crystal & symmetry & system & observed & functional & result \\
\hline
MgNaBN$_{2}$ & #119 & - & - & r2SCAN & density 2.30 g cm⁻³; energy relative to competing phases 141 meV per atom; cohesive energy 4.50 eV per atom \\
Sn$_{2}$Hg$_{3}$Rb$_{2}$F$_{12}$ & #12 & - & - & r2SCAN+rVV10 & atomic volume 17.9 Å³ per atom \\
Os$_{2}$HfMg & #225 & - & - & PBEsol & density 15.33 g cm⁻³; Fermi-level density of states 1.02 per eV per atom \\
CaLi$_{2}$Ge$_{2}$ & #166 & - & - & isotropic Eliashberg theory in PBEsol & isotropic Eliashberg T$_{c}$ 0.0 K \\
Rb2LiAlF6 & P63mc & - & - & r2SCAN & atomic volume 13.5 Å³ per atom \\
Mo$_{3}$Hf$_{3}$Ge$_{2}$As & #189 & - & - & r2SCAN & ΔH$_{f}$ -0.58 eV per atom \\
NiLaAs & #194 & - & - & PBEsol & total magnetic moment per atom 0.00 μ_B/atom \\
triclinic Tc$_{5}$ZnGa$_{3}$Si$_{6}$ & #2 & - & - & r2SCAN & energy relative to competing phases 1 meV per atom \\
Au$_{3}$Li & #221 & - & - & linear response in r2SCAN & r2SCAN electron-phonon coupling strength 0.29 \\
BaN$_{3}$Cl & #119 & - & - & r2SCAN & highest Γ-point phonon frequency without LO–TO splitting 2160 cm⁻¹; phonon frequency ω of the strongest Raman-active mode with 120 < ω < 400 cm⁻¹ 260 cm⁻¹; scattering efficiency S of the strongest band at Raman shifts from 120 to 400 cm⁻¹ 219.1 10⁻⁹ per cm and steradian; total Raman efficiency S$_{tot}$ in the 120–400 cm⁻¹ window without LO lines 239.9 10⁻⁹ per cm and steradian; integrated intensity of the strongest Raman peak between 120 and 400 cm⁻¹ relative to the whole spectrum 37 % \\
Eu3MgSi2O8 & P21/c & - & - & r2SCAN & calculated band gap E$_{g}$ 0.00 eV \\
NaSrBi & P63/mmc & - & - & r2SCAN & total magnetic moment per atom 0.00 μ_B/atom \\
CuTl$_{4}$I$_{5}$ & #87 & - & - & PBEsol & density 7.04 g cm⁻³ \\
SnY$_{4}$Ge$_{3}$O$_{14}$ & #166 & - & - & DD-r2SCANH with spin-orbit coupling & calculated band gap E$_{g}$ 6.20 eV \\
SnZr$_{2}$O$_{5}$ & #14 & - & - & r2SCAN with independent particles and HSE06's gap, at 589 nm & Δn at 589 nm (for hν < direct E$_{g}$) 0.078; refractive index at 589 nm (for photon energies below the direct gap) 2.44 \\
Tl4(I2)(IO3)2I2 & C2/m & - & - & r2SCAN+rVV10 & total magnetic moment per atom 0.00 μ_B/atom \\
SrTl3 & Fm-3m & - & - & PBEsol & atomic volume 29.4 Å³ per atom \\
sodium tantalate (NaTaO$_{3}$) & #161 & - & NaTaO3 (perovskite, Pnma): band gap 4.0 eV (powder, solid-state synthesis at 850 °C) & GW (G0W0@r2SCAN) & calculated band gap E$_{g}$ 4.84 eV \\
BeGe$_{2}$F$_{6}$ & #5 & - & - & r2SCAN+rVV10 & wavenumber of the softest optical phonon 69 cm⁻¹; highest zone-centre vibrational frequency including the LO shift 891 cm⁻¹; total width of the hyperbolic bands 377 cm⁻¹ \\
NbSiAs & #129 & - & resistivity 410 μΩ cm (300 K) & r2SCAN & electron-phonon resistivity at 300 K 41.0 μΩ cm \\
TlNa$_{2}$SbS$_{4}$ & #114 & - & - & G0W0 with spin-orbit coupling & calculated band gap E$_{g}$ 3.29 eV \\
CsCl-type InPd & - & - & - & r2SCAN & total magnetic moment per atom 0.00 μ_B/atom \\
Ag2MgHfS4 & P2/m & - & - & r2SCAN+rVV10 & calculated E$_{g}$ (direct) 1.20 eV \\
CdPbF$_{6}$ & #148 & - & - & r2SCAN, of the electrons alone, at long wavelengths & n 1.589; birefringence 0.033 \\
SnSrGe & #156 & - & - & PBEsol & density 5.44 g cm⁻³; Fermi-level density of states 0.12 per eV per atom \\
BaZnPb & P63/mmc & - & volume 32.34 Å³/atom (diffraction) & r2SCAN & atomic volume 33.0 Å³ per atom \\
NiLi$_{2}$H$_{4}$ & #123 & - & - & r2SCAN & density 2.24 g cm⁻³; energy relative to competing phases 30 meV per atom; cohesive energy 2.76 eV per atom; Fermi-level density of states 0.08 per eV per atom \\
BiCaNa & #62 & - & - & HSE06 & calculated E$_{g}$ (direct) 0.81 eV \\
Be$_{7}$Os$_{2}$LiSi$_{2}$ & #156 & - & - & r2SCAN & total magnetic moment per atom 0.00 μ_B/atom \\
double perovskite barium indium niobate & - & temperature: 300 & - & Boltzmann equation in r2SCAN & isotropic average of the lattice thermal conductivity at room temperature at the r2SCAN level 5.57 W/m-K; minimum principal component of κ$_{ph}$(300 K) from the BTE at the r²SCAN level 5.57 W/m-K; lattice thermal conductivity anisotropy ratio κ$_{max}$/κ$_{min}$ at room temperature (BTE, r2SCAN) 1.00; fractional contribution of intermode tunnelling to κ$_{ph}$ at room temperature from the phonon Boltzmann equation in r2SCAN 7 % \\
BaRa$_{2}$I$_{3}$F$_{3}$ & #59 & - & - & r2SCAN & total (electronic + ionic) dielectric constant 9.2 \\
MgTl2 & I4/mmm & - & - & r2SCAN & atomic volume 26.3 Å³ per atom \\